{"formula": "SrZrTe3", "sg": "Pnma, no. 62", "xc": "DFT-HSE06", "computed band gap [eV]": 0.0}
{"formula": "CaBeO2", "sg": "P3121, no. 152", "xc": "an optimally tuned hybrid", "computed band gap [eV]": 8.2}
{"formula": "Sc2Hf5O13", "sg": "R3, no. 146", "xc": "DFT-HSE06", "computed band gap [eV]": 6.0}
{"formula": "ordered Hg0.5Zn0.5O", "sg": "I-4m2, no. 119", "xc": "DD-r²SCANH with spin-orbit coupling", "computed band gap [eV]": 3.0}
{"formula": "LiTaIrAl", "sg": "F-43m, no. 216", "xc": "DFT-HSE06", "computed band gap [eV]": 1.1}
{"formula": "Tl2ReO3F3", "sg": "P3m1", "case": "start: r²SCAN", "xc": "GW (G0W0@r²SCAN)", "computed band gap [eV]": 5.1}
{"formula": "YAB (YAl3(BO3)4)", "sg": "R32", "xc": "HSE06 with spin-orbit coupling", "computed band gap [eV]": 7.4, "measured": "optical gap = 7.29 eV (vacuum-ultraviolet transmission cutoff)"}
{"formula": "LaNdRhIrO6", "sg": "R3", "xc": "DFT-HSE06", "remark": "4f levels left out", "computed band gap [eV]": 2.4}
{"formula": "InSbO4", "sg": "Cmmm, no. 65", "xc": "DFT-HSE06", "computed band gap [eV]": 2.6}
{"formula": "Sn(NH3)ICl", "sg": "P1, no. 1", "case": "start: r²SCAN", "xc": "GW (G0W0@r²SCAN)", "computed band gap [eV]": 4.4}
{"formula": "Be2Ge5N8", "sg": "Pmn21, no. 31", "xc": "DFT-HSE06", "computed band gap [eV]": 3.9}
{"formula": "ZrGeO4", "sg": "I41/amd, no. 141", "xc": "DFT-HSE06", "computed band gap [eV]": 6.3}
{"formula": "Ca2FeOsO6", "sg": "P21/c, no. 14", "xc": "r²SCANh", "computed band gap [eV]": 2.2}
{"formula": "CaScGaO4", "sg": "Pnma, no. 62", "xc": "DFT-HSE06", "computed band gap [eV]": 5.4}
{"formula": "Ra3SiO", "sg": "Pnma, no. 62", "xc": "DFT-HSE06", "computed band gap [eV]": 0.8}
{"formula": "TlBaPbBiAsF5", "sg": "P3m1, no. 156", "xc": "DFT-HSE06", "computed band gap [eV]": 1.0}